Simulation summary

Compound, Symmetry, System, Theory, Remark, Result, experiment
Al2CO (aluminum monoxycarbide), "F-43m, cubic", -, PBE+D4, doubtful: it includes the strain energy of another functional's geometry, energy relative to the R3m order 8.515 meV/atom, -
NiSi (nickel monosilicide), "Pmmn, orthorhombic", ε_biax = +2.4% in the (100) plane, DFT (PBEsol), without LO-TO splitting, highest zone-center phonon frequency 378 cm⁻¹, "NiSi (Pnma): highest zone-centre phonon 398 cm⁻¹ (film, Raman scattering at room temperature)"
Ga3AlO6, R32, -, DFT (PBEsol), doubtful, hole mass (harmonic mean over directions) 1.462 m_e, -
MgLi2, "Fd-3m, cubic", "ε_biax = +2% in the (001) plane, all other strains zero", DFT-LDA, -, calculated band gap 0.0 eV, -
1T-nickel ditelluride, "P-3m1, trigonal", "-3% strain along [0001], no Poisson relaxation", DFT-LDA, -, "density of states within about 0.2 eV of the Fermi level 0.494 states/eV per atom; mean Fermi velocity 6.307 10⁵ m/s; energy relative to the unstrained cell 6.900 meV/atom; uniaxial stress, positive in tension -3.486 GPa", -
Zr3InN4, "Pm-3m, cubic", -, SCAN, doubtful: it includes the strain energy of another functional's geometry, formation energy -1.4 eV per atom, -
ordered Ta0.6Nb0.4C, "C2/m, monoclinic", -, PET-OMat-S (machine-learned potential), -, formation energy -0.6 eV per atom, -
In3Ga4N7, "R3m, rhombohedral", -, DFT (PBEsol), doubtful: the gap is so narrow that the bands may be crossed or inverted, calculated smallest direct gap 0.105 eV, -
anhydrite (CaSO4), Cmcm, -1.6% uniaxial strain along [100], HSE06@PBE, -, calculated smallest direct gap 8.689 eV, -
NbWS2Se2, "P3m1, trigonal", ε_biax = -1.6% in the (0001) plane, GFN1-xTB (tight binding), -, volume 17 Å³ per atom, -
Sr2TiSnO6, "P4/mbm, tetragonal", -, SCAN, doubtful: it includes the strain energy of another functional's geometry, energy relative to the I4/m order -2.298 meV/atom, -
Bi4O4SeTe, "C2/m, monoclinic", -, MACE-MPA-0 (machine-learned potential), -, volume 20 Å³ per atom, -